Calculated properties

Within r²SCAN+U, Li3Fe2F7 (C2/c) is found to have a magnetization M of 0.00 μ_B/atom.
Within DFT (r2SCAN), MnRuAs4 (P2_12_12) is found to have an enthalpy of formation of -0.35 eV per atom.
Within r²SCAN+rVV10, orthorhombic LuNiO3 is found to have an enthalpy of formation of -2.57 eV per atom.
Within DFT (r2SCAN), tetragonal WO3 (P4/nmm) is found to have a shear elastic modulus of 98 GPa and a modulus of elasticity in tension of 245 GPa.
Within the study of a defect (r²SCAN, against HSE06's band edges), an aluminum interstitial (Al_{i}) in Be2Si2AsP3 (C2) is found to have a defect formation energy (DFE) with EF at the center of the band gap, under defect-favoring growth conditions of 4.03 eV and an interstitial formation energy at mid-gap (elemental reference) of 3.37 eV.
Within DFT (PBEsol), the layered LiMoO2 (0001) surface (R-3m) is found to have a surface energy of 0.46 J/m^2.
Within r²SCAN0, Hf7WO16 (P1) is found to have a calculated VBM–CBM gap of 3.85 eV.
Sc2Mg2Ag (I4/mmm) was studied in DFT (r2SCAN), where its magnetization M equals 0.00 μ_B/atom.
TlCaHfF7 (Cmcm) was studied in DD-RSH-CAM with spin-orbit coupling, where its calculated VBM–CBM gap equals 8.51 eV.
Zn2FeCr3O8 (R-3m) was studied in r²SCAN+U, where its shear elastic modulus equals 77 GPa and its modulus of elasticity in tension equals 205 GPa.
Ca24Co5CrO36 (P-3) was studied in r²SCAN+U, where its volume per atom equals 12.1 Å³ per atom.
Within r²SCAN+U, FeVO4 (C2/m) is found to have a volume per atom of 12.2 Å³ per atom. In the lab, FeVO4 (Cmcm) shows a volume of 11.86 Å³/atom (diffraction).
the PbY4Ti3O14 (21-31) surface (R-3m) was studied in DFT (r2SCAN) (remark: may be polar), where its surface energy equals 1.28 J/m^2.
Within r²SCAN+U, the Mg4VO5 (0 0 1) surface (I4/m) (on: cation) is found to have an adsorption energy of atomic oxygen on a metal or metalloid cation of -0.92 eV.
NbIr3 (Pm-3m) was studied in DFT (r2SCAN), where its volume per atom equals 14.8 Å³ per atom. When NbIr3 (Pm-3m) is measured, the volume is 14.72 Å³/atom (diffraction).
Within DFT (PBEsol), Ta11WSi24 (C2) is found to have a magnetization M of 0.00 μ_B/atom.